Computed values

## Ti6W5Al (space group Immm)
r2SCAN meta-GGA results
lattice constant a: 4.546 Å
lattice constant b: 6.322 Å
lattice constant c: 13.37 Å
density: 10.66 g/cm³
mean distance to the nearest neighbour: 2.678 Å
shortest distance from Al to its first shell of neighbours: 2.809 Å

## Cd4MgHgSe4Te2 (space group Pmm2, no. 25), P = 6 GPa
DFT (PBEsol) results
volume: 27 Å³ per atom

## Mg4ZrScFe2Rh8 (space group I4/mmm, no. 139)
PET-OMat-S (machine-learned potential) results
lowest optical phonon at the zone centre (negative if imaginary): 107.9 cm⁻¹

## Cu3AgZn2Si2S8 (space group C2, no. 5)
PET-OMAD-S (machine-learned potential) results
lowest optical phonon at the zone centre (negative if imaginary): 47.92 cm⁻¹

## Hf2Si (space group I4/mcm, no. 140)
RPA@r2SCAN results
formation energy: -0.7 eV per atom
experiment: formation enthalpy = -190 kJ/mol, or -0.65 eV/atom (298 K)

## MnZnGa4O8 (space group F-43m, no. 216), ε_biax = +1% in the (111) plane
DFT (PBEsol) results
net magnetic moment: 0.4 μB per atom

## La2ZrScGa4 (space group P4/mmm, no. 123)
DFT (PBEsol) results
density of states within about 0.2 eV of the Fermi level: 0.683 states/eV per atom

## CrSeS (space group P3m1), on the lattice of VSeS
r2SCAN+rVV10 results
density of states within about 0.2 eV of the Fermi level: 0.502 states/eV per atom
mean Fermi velocity: 3.684 10⁵ m/s
spin polarisation near the Fermi level: 69.69 %
largest spin moment on one atom: 2.725 μB

## Ni2SiO4 spinel
HSE06 hybrid DFT results
lattice constant a: 8.048 Å
density: 5.337 g/cm³
mean distance to the nearest neighbour: 1.772 Å
shortest distance from O to its first shell of neighbours: 1.655 Å
longest distance from O to its first shell of neighbours: 1.655 Å
experiment: a = 8.045 Å (spinel), density = 5.348 g/cm³ (γ (spinel), 296 K, X-ray diffraction)

## HfPtVS6 (space group P312), on the lattice of HfZrVS6
r2SCAN+D3(BJ) results
remark: doubtful
density of states within about 0.2 eV of the Fermi level: 0.286 states/eV per atom

## Sc4PdPt2Ga (space group R-3m, no. 166), uniaxial strain ε = +1.5% along [0001]
r2SCAN meta-GGA results
theoretical band gap: 0.0 eV

## LaNiO2 (space group P4/mmm, no. 123)
WC results
theoretical band gap: 0.0 eV

## HgMnSeTe (space group P-4m2, no. 115)
LAK results
remark: not the ground state
largest spin moment on one atom: 4.448 μB

## PtNb2Se6 (space group C2/m, no. 12), ε_biax = -1.6% in the (010) plane
r2SCAN+D3(BJ) results
volume: 21 Å³ per atom

## ZnScBi (space group P4/nmm)
DFT-LDA results
volume: 22 Å³ per atom

## Li8Se3SO16 (space group P2)
DFT (PBEsol) results
extinction coefficient at 193 nm: 0.416

## MnCo3Ni2 (space group Amm2, no. 38)
DFT (PBEsol) results
density of states within about 0.2 eV of the Fermi level: 1.404 states/eV per atom
spin polarisation near the Fermi level: -6.44 %
largest spin moment on one atom: 1.364 μB

## TlUF6 (space group R-3, no. 148)
DFT (PBEsol) results
shear modulus (Hill average): 6.58 GPa
Young's modulus (Hill average): 16.93 GPa
elastic constant C11: 29.32 GPa
elastic constant C12: 11.82 GPa
elastic constant C13: 4.98 GPa
elastic constant C33: 20.74 GPa

## C5H4P2O3Se2 (space group P-1, no. 2)
optB88-vdW results
theoretical smallest direct gap: 1.639 eV

## FeCoPt2 (space group Pmmm, no. 47)
DFT (PBEsol) results
density of states within about 0.2 eV of the Fermi level: 1.025 states/eV per atom
mean Fermi velocity: 3.056 10⁵ m/s
spin polarisation near the Fermi level: -60.10 %
largest spin moment on one atom: 2.918 μB

## NbSi (space group Cmmm, no. 65)
r2SCAN+rVV10 results
volume: 16 Å³ per atom

## Ag2NiGeSe4 (space group Pmn21, no. 31)
HSE06 hybrid DFT results
remark: doubtful: it relaxed to a cell whose proportions differ from the given one's by over 8%
volume: 24 Å³ per atom

## NaAuSe (space group P63/mmc)
DFT (PBEsol) results
remark: without LO-TO splitting
highest zone-center phonon frequency: 153 cm⁻¹

## MoCo3NiSi7 (space group Pmm2, no. 25)
optPBE-vdW results
volume: 14 Å³ per atom

## V4TiC5 (space group R-3m, no. 166), ε_biax = +1% in the (0001) plane
HSE06 hybrid DFT results
density of states within about 0.2 eV of the Fermi level: 0.227 states/eV per atom
energy relative to the unstrained cell: 4.091 meV/atom
mean in-plane stress, positive in tension: 7.157 GPa

## ordered CdS0.8Se0.2 (space group R3m, no. 160), ε_biax = +1% in the (0001) plane
PET-OMAD-S (machine-learned potential) results
volume: 26 Å³ per atom

## TiIrSi (space group Pnma, no. 62), uniaxial strain ε = -1% along [001]
DFT (PBEsol) results
density of states within about 0.4 eV of the Fermi level: 0.636 states/eV per atom
energy relative to the unstrained cell: 1.436 meV/atom
uniaxial stress, positive in tension: -3.161 GPa

## C16H10HgN4S4 (space group C2, no. 5)
MACE-MPA-0+D3(BJ) (machine-learned potential) results
volume: 12 Å³ per atom
experiment: volume = 12.51 Å³/atom (105 K, diffraction)

## Nb5Ag (space group Cmmm, no. 65)
r2SCAN meta-GGA results
lattice constant a: 4.685 Å
lattice constant b: 13.53 Å
lattice constant c: 3.371 Å
density: 8.899 g/cm³
mean distance to the nearest neighbour: 2.795 Å
shortest distance from Ag to its first shell of neighbours: 2.886 Å

## KLiZn3O4 (space group Cm, no. 8), (001) biaxial strain, ε∥ = +1.5%, ε⊥ = 0
TPSS results
theoretical smallest direct gap: 1.687 eV

## Mg2C (space group Fm-3m), +1% uniaxial strain along [111]
vdW-DF-cx results
energy relative to the unstrained cell: 0.497 meV/atom
uniaxial stress, positive in tension: 1.119 GPa

## MnCr6Al6 (space group Immm), on the lattice of MnCr6Ga6
LDA (VWN) results
remark: doubtful
net magnetic moment: 0.3 μB per atom